LDA gives orthorhombic Pt10In2AsP [Pmmm, #47] a D(E) averaged from about 0.4 eV below to about 0.4 eV above EF of 0.225 states/eV per atom.

GGA-PBE gives trigonal AgBiAsI [P3m1, #156] a formation enthalpy of -0.14 eV atom⁻¹.

GGA-PBE predicts that Cr3S4-type FeTi2S4(001) (15.8 Å film) has a surface energy of 0.35 J/m2.

GGA-PBE predicts that the (11-20) surface of ZrTiVN3 [P3m1] (9.1 Å film) has a WF of 2.99 eV.

PBE+D3(BJ) predicts that a sheet of CdGeI4 [Pm] (1 layer) has a cleaving energy of 0.21 J/m2.

GGA-PBE predicts that tetragonal YPbPSe(110) [P4/mmm, #123] (8.9 Å film) has an average nearest-neighbour interatomic distance of 2.850 Å, a film thickness measured between the outermost atomic centers of 6.270 Å and a min. internuclear distance of 2.695 Å.

r²SCAN predicts that SnSb2Te4 [R-3m] has a calculated minimum vertical band gap of 0.234 eV.

GGA-PBE gives orthorhombic Ga2AlAs3(100) [Imm2, #44] (4.1 Å film) an average nearest-neighbour interatomic distance of 2.430 Å, a film thickness measured between the outermost atomic centers of 2.555 Å and a min. internuclear distance of 2.423 Å.

r²SCAN predicts that tetragonal Ca4Bi2O [I4/mmm, #139] has a unit-cell parameter a of 4.744 Å, a lattice parameter c of 16.52 Å, a ρ of 5.309 g/cc, an average nearest-neighbour interatomic distance of 2.714 Å and a min. internuclear distance of 2.372 Å. In the lab, it shows a = 4.719 Å.

GGA-PBEsol gives fcc Ni(001) (5.3 Å film) a magnetization M of 0.72 μB/atom.

PBE+D3(BJ) predicts that monoclinic ZnCd2Ga2GeO8 [Cm, #8] (remark: doubtful) has a hole effective mass (harmonic mean over directions) of 2.828 m₀.

LDA gives a two-dimensional structure of monoclinic TiSnSe4 [C2/m, #12] (2 layers) a WF of 5.93 eV.

HSEsol predicts that 4H-C(0001) (16.5 Å film, hydrogen-capped) has a calculated VBM–CBM gap of 3.12 eV. In experiments on bulk C (diamond, Fd-3m), the band gap is 5.45 eV.

GGA-PBE gives diamond cubic Si(111) [Fd-3m, #227] (9.4 Å film, hydrogen-capped) an electron affinity of 3.70 eV.

MACE-MPA-0 (machine-learned potential) predicts that a neutral germanium-on-silicon antisite (GeSi) in monoclinic SnGeSi2O8 [C2/m, #12] (36-atom cell, from the pure elements) has a defect formation enthalpy ΔHf of 2.75 eV.

PW91 gives a film with its surfaces parallel to the (0001) planes of FeCo2 (about 12 Å thick ({111} on the underlying cubic axes), with Pd for the outermost Co) a WF of 4.85 eV.